Computed values

Crystal & Symmetry & System & Method & Average volume per atom [Å³/atom] & experimental value \\
\hline
cubic ZrN & - & - & PBEsol & 11.8 & volume = 11.99 Å³/atom (diffraction) \\
Ba2LaAg5S6 & C2/m & -2.4% biaxial strain in the (001) plane & CHGNet 0.3.0 (machine-learned potential) & 24.1 & unstrained Ba2LaAg5S6 (C2/m): volume = 23.47 Å³/atom (diffraction) \\